Computed values

rock-salt lanthanum monoxide (Fm-3m) by r²SCAN+rVV10 → E<sub>f</sub> -3.13 eV atom⁻¹
GaFe<sub>3</sub>Cr<sub>2</sub>Ge (Cmmm) by r²SCAN → E<sub>f</sub> 0.02 eV atom⁻¹
TiN: the TiN(001) surface with 1 N, 1 Si and 1 Ti added, structure db3aab by r²SCAN → total energy change from the initial state -0.48 eV
Ba<sub>2</sub>Ge<sub>2</sub>H (Pmmn) by r²SCAN+rVV10 → E<sub>f</sub> -0.64 eV atom⁻¹
lithium metaplumbate(1 0 -1) surface (C2/c) by r²SCAN+rVV10 → ionisation energy I at the semilocal level 6.06 eV, semilocal electron affinity χ = E<sub>vac</sub> − E<sub>C</sub> 4.25 eV
LiMoN2 (R3m), (10-17) surface by r²SCAN+rVV10 → surface energy per unit area 1.41 J/m^2
Si: the Si(001) surface with 1 B, 1 Cl and 2 H added, structure 7594d8 by PBEsol → total energy change from the initial state -3.02 eV
PbHg<sub>4</sub>Pd<sub>3</sub>Cs<sub>2</sub> (R-3m) by r²SCAN → net magnetization 0.00 Bohr magnetons per atom
Ni<sub>2</sub>ScLu<sub>2</sub> (R-3) by r²SCAN → atomic volume 19.6 Å³/atom
GaTlF<sub>6</sub> (R-3) by r²SCAN → computed band gap 3.62 eV
caesium hexachlorogermanate (Fm-3m) by r²SCAN+rVV10 → density 3.50 g cm⁻³, formation energy ΔE<sub>cp</sub> relative to the most competing phases -62 meV per atom, cohesive energy 3.24 eV atom⁻¹; vs measured: density 3.45 g/cm³ ((NH4)2PtCl6 type, single crystal)
PdPtBe2 (Fm-3m) by GGA-PBE → density 11.62 g cm⁻³, formation energy ΔE<sub>cp</sub> relative to the most competing phases -19 meV per atom, cohesive energy 4.85 eV atom⁻¹, electronic DOS g(E<sub>F</sub>) 0.36 per eV per atom
zircon-type yttrium vanadate by r²SCAN → atomic volume 13.3 Å³/atom; vs measured: volume 13.28 Å³/atom (diffraction)
thallium magnesium trichloride (P6<sub>3</sub>/mmc) by r²SCAN+rVV10 → density 4.48 g cm⁻³, formation energy ΔE<sub>cp</sub> relative to the most competing phases 26 meV per atom, cohesive energy 3.45 eV atom⁻¹
rubidium germanium trichloride (R3c) by r²SCAN+rVV10 → atomic volume 29.6 Å³/atom; vs measured: RbGeCl3 (P21/m): volume 30.86 Å³/atom (diffraction)
orthorhombic perovskite calcium zirconium sulfide by r²SCAN → net magnetization 0.00 Bohr magnetons per atom
rutile nickel difluoride by r²SCAN → E<sub>f</sub> -2.26 eV atom⁻¹; vs measured: formation enthalpy -159.5 kcal/mol (rutile)
PbAsO<sub>3</sub>Cl(0001) surface (R-3) by HSE06, with the vacuum from r²SCAN+rVV10 → ionization energy (HSE06) 8.01 eV, electron affinity χ of the lowest-energy surface calculated with HSE06 3.68 eV
Au<sub>3</sub>K<sub>3</sub>As<sub>2</sub> (P-3m1) by r²SCAN+rVV10 → E<sub>f</sub> -0.45 eV atom⁻¹
BaBiO2Cl (Cmcm) by r²SCAN → density 6.21 g cm⁻³, formation energy ΔE<sub>cp</sub> relative to the most competing phases -57 meV per atom, cohesive energy 4.48 eV atom⁻¹
Mg<sub>2</sub>Lu (I4/mmm) by r²SCAN → E<sub>f</sub> -0.03 eV atom⁻¹
ZrO2: monoclinic ZrO2 with 2 Al and 1 Cl added, and 2 Zr removed, in charge state −1, structure 89063f by r²SCAN → total energy change from the initial state -0.44 eV
rock-salt strontium sulphide (Fm-3m) by r²SCAN → density 3.60 g cm⁻³, formation energy ΔE<sub>cp</sub> relative to the most competing phases -381 meV per atom, cohesive energy 4.84 eV atom⁻¹; vs measured: density 3.7 g/cm³ (NaCl type), cohesive energy 910 kJ/mol (heats of formation)
H<sub>2</sub>N-Si(O)-O-Si-CH<sub>3</sub> dimer configuration by GGA-PBE → energy cost of strain and steric crowding 0.64 eV per dimer, ionization potential 3.87 eV